Computed values

* RbMg₂AsSe (space group I4̄m2, No. 119): MACE-MPA-0 (machine-learned potential) C44 1.30 GPa, Poisson's ratio ν_H in the Hill approximation 0.406
* Ge₄S₇Se (space group R3m, No. 160): MACE-MPA-0 (machine-learned potential) C44 27.06 GPa
* Ga₇N₂P₅ (space group R3m, No. 160): PET-OMat-S (machine-learned potential) C44 45.97 GPa
* Na5FBr4 (space group I4/mmm): SevenNet-0 (machine-learned potential) C44 8.74 GPa, Poisson's ratio ν_H in the Hill approximation 0.316, polycrystalline longitudinal elastic wave velocity v_l 3.596 km/s, polycrystalline transverse sound velocity 1.864 km/s, Debye temperature from elastic wave velocities 207.2 K
* rock-salt NiO: DFT (PBE) (remark: doubtful) C44 41.85 GPa, Poisson's ratio ν_H in the Hill approximation 0.389, polycrystalline longitudinal elastic wave velocity v_l 6.304 km/s, polycrystalline transverse sound velocity 2.683 km/s, Debye temperature from elastic wave velocities 434.1 K [measured: C44 105 GPa (NaCl-type, 296 K), Poisson's ratio 0.28 (single crystal, 298 K), longitudinal speed of sound 6.58 km/s (298 K), transverse speed of sound 3.68 km/s (293 K), Debye temperature 595 K (single crystal, calorimetric, low-temperature specific heat)]
* GeSb₇ (space group R3m, No. 160): MACE-MPA-0 (machine-learned potential) C44 5.05 GPa, Poisson's ratio ν_H in the Hill approximation 0.367, polycrystalline longitudinal elastic wave velocity v_l 2.834 km/s, polycrystalline transverse sound velocity 1.298 km/s, Debye temperature from elastic wave velocities 138.2 K
* BaSnRu₂O₆ (space group P4/mmm, No. 123): SevenNet-l3i5 (machine-learned potential) C44 52.67 GPa
* ZnSn₃O₄ (space group I4mm, No. 107): SevenNet-l3i5+D3(BJ) (machine-learned potential) (remark: doubtful: the cell is unstable against strain in DFT) C44 7.59 GPa, Poisson's ratio ν_H in the Hill approximation 0.314
* Ag₂ClI (space group R3̄m, No. 166): PET-OMat-S (machine-learned potential) C44 6.95 GPa, Poisson's ratio ν_H in the Hill approximation 0.405, polycrystalline longitudinal elastic wave velocity v_l 2.819 km/s, polycrystalline transverse sound velocity 1.127 km/s, Debye temperature from elastic wave velocities 129.0 K
* RuCu2Co2 (space group I4/mmm): MACE-MPA-0 (machine-learned potential) C44 110.6 GPa
* Au₄Al₅Zn₃ (space group P4̄2m, No. 111): PET-OMat-S (machine-learned potential) C44 5.72 GPa, Poisson's ratio ν_H in the Hill approximation 0.455, polycrystalline longitudinal elastic wave velocity v_l 3.431 km/s, polycrystalline transverse sound velocity 0.982 km/s, Debye temperature from elastic wave velocities 125.5 K
* ScBi₂AlO₆ (space group R3, No. 146): MACE-MPA-0 (machine-learned potential) (remark: doubtful: it relaxed to a cell whose proportions differ from the given one's by over 8%) C44 4.88 GPa, Poisson's ratio ν_H in the Hill approximation 0.223